AlBiSc$_{2}$O$_{6}$ [R3, no. 146] by MS2 => mean atomic volume 11.6 Å³/atom
ordered Sn$_{0.2}$Si$_{0.3}$Ge$_{0.5}$ [Imm2, no. 44], -1.5% uniaxial strain along [010] by PBEsol => mean atomic volume 23.7 Å³/atom
cubic strontium tin oxide, at 10 GPa by r²SCAN => mean atomic volume 12.7 Å³/atom; vs expt.: SrSnO3 (Pnma) at ambient pressure: volume 13.13 Å³/atom (diffraction)
LaAgZr2O6 [P4/mmm], at 8 GPa by PET-OMat-S (machine-learned potential) => mean atomic volume 13.5 Å³/atom
hexagonal close-packed titanium by revPBE => mean atomic volume 17.7 Å³/atom; vs expt.: volume 17.66 Å³/atom (diffraction)
Ga4PAsSb2 [P1], Cm order with 54% unlike pairs by LDA => mean atomic volume 24.1 Å³/atom
LiVC2O6 [R32] by PBE => mean atomic volume 10.1 Å³/atom
Ge$_{3}$C$_{5}$ [Cm, no. 8], at 3 GPa by GFN1-xTB (tight binding) => mean atomic volume 12.7 Å³/atom